| crystal | symmetry | case | measured | method | remark | result |
|---|---|---|---|---|---|---|
| Al3PSb2 | I-4m2, no. 119 | under 6 GPa | - | r2SCAN meta-GGA | - | unit cell dimension a 4.097 Å; lattice constant c 17.33 Å; mass density 4.057 g/cm³; average nearest-neighbour interatomic distance 2.478 Å; minimum first-shell coordination distance d_min of P 2.383 Å; longest P bond length in the first coordination shell 2.383 Å |
| GaAl3As2Sb2 | P3m1, no. 156 | - | - | r2SCAN meta-GGA | - | unit cell dimension a 4.179 Å; lattice constant c 13.79 Å; mass density 4.331 g/cm³; average nearest-neighbour interatomic distance 2.522 Å; minimum first-shell coordination distance d_min of Al 2.472 Å; longest Al bond length in the first coordination shell 2.669 Å |
| Zn2SnSiO6 | R3, no. 146 | - | - | r2SCAN meta-GGA | - | unit cell dimension a 5.060 Å; lattice constant c 13.25 Å; mass density 6.334 g/cm³; average nearest-neighbour interatomic distance 1.861 Å; minimum first-shell coordination distance d_min of O 1.791 Å; longest O bond length in the first coordination shell 2.030 Å |
| ScMo5 | Cmmm, no. 65 | - | - | r2SCAN meta-GGA | - | unit cell dimension a 4.460 Å; length of lattice vector b 9.674 Å; lattice constant c 4.507 Å; mass density 8.962 g/cm³; average nearest-neighbour interatomic distance 2.711 Å |
| NiSiP2 | C2, no. 5 | - | - | r2SCAN meta-GGA | - | unit cell dimension a 4.921 Å; length of lattice vector b 4.924 Å; lattice constant c 5.510 Å; mass density 3.700 g/cm³; average nearest-neighbour interatomic distance 2.205 Å; average distance between Ni and its 4 nearest neighbours 2.190 Å |
| CuAg8 | I4/mmm, no. 139 | - | - | r2SCAN meta-GGA | doubtful: the k-mesh, or the interpolation on it, may be too coarse | unit cell dimension a 8.594 Å; lattice constant c 4.063 Å |
| Hg2Zn3S2Te3 | Imm2 | - | - | r2SCAN meta-GGA | - | unit cell dimension a 4.227 Å; length of lattice vector b 4.265 Å; lattice constant c 30.22 Å; mass density 6.366 g/cm³; average nearest-neighbour interatomic distance 2.556 Å; minimum first-shell coordination distance d_min of Te 2.619 Å |
| InAlPSb | Pmm2, no. 25 | under 3 GPa | - | r2SCAN meta-GGA | - | unit cell dimension a 4.151 Å; length of lattice vector b 4.225 Å; lattice constant c 5.948 Å; mass density 4.688 g/cm³; average nearest-neighbour interatomic distance 2.491 Å; minimum first-shell coordination distance d_min of Sb 2.603 Å |
| bismuth oxyselenide | I4/mmm, no. 139 | - | a = 3.88, c = 12.16 Å (tetragonal layered) | HSE06 hybrid DFT | - | unit cell dimension a 3.875 Å; lattice constant c 12.25 Å; mass density 9.552 g/cm³; average nearest-neighbour interatomic distance 2.503 Å; minimum first-shell coordination distance d_min of Se 3.283 Å; longest Se bond length in the first coordination shell 3.875 Å |
| tetragonal YC2 | I4/mmm | +1% biaxial strain in the (001) plane | unstrained YC2 (CaC2 type, I4/mmm): density = 4.528 g/cm³; unstrained YC2 (I4/mmm): a = 3.661, c = 6.173 Å | r2SCAN meta-GGA | - | unit cell dimension a 3.713 Å; lattice constant c 6.177 Å; mass density 4.403 g/cm³; average nearest-neighbour interatomic distance 1.676 Å; minimum first-shell coordination distance d_min of C 1.292 Å; longest C bond length in the first coordination shell 1.292 Å |
| Ga3AlNAs3 | Amm2 | - | - | r2SCAN meta-GGA | - | unit cell dimension a 3.823 Å; length of lattice vector b 7.641 Å; lattice constant c 10.78 Å; mass density 5.009 g/cm³; average nearest-neighbour interatomic distance 2.216 Å |
| Li2O | Fm-3m | - | a = 4.62 Å (fluorite, X-ray diffraction), density = 2 g/cm³ (293 K) | DFT (PBEsol) | - | unit cell dimension a 4.575 Å; mass density 2.072 g/cm³; average nearest-neighbour interatomic distance 1.981 Å; minimum first-shell coordination distance d_min of O 1.981 Å; longest O bond length in the first coordination shell 1.981 Å |